[DFT (PBE)] lithium hafnium tungsten oxide Li2HfWO6 (R3), -1.5% uniaxial strain parallel to [0001]: lattice parameter along the a axis = 5.231 angstrom, c-axis lattice parameter = 13.73 angstrom, volumetric mass density = 7.230 g cm⁻³, avg. NN distance rNN = 1.964 angstrom, min. Li–1NN distance = 2.015 angstrom, maximum first-shell bond length around lithium = 2.267 angstrom
[DFT (PBEsol)] Pb2SnGeS6 (Amm2): mean atomic volume = 27.5 Å³ per atom
[WC] ordered Ga0.5Al1.5O3 (R3): calculated band-gap energy = 4.75 eV [expt.: Ga0.5Al1.5O3 (alloy, R-3c): band gap 7.88 eV (film, XPS energy-loss onset)]
[r2SCAN+rVV10] 2H-TaS2 (P63/mmc): density of states N(E) averaged over approximately EF ± 0.2 eV = 0.725 states/eV per atom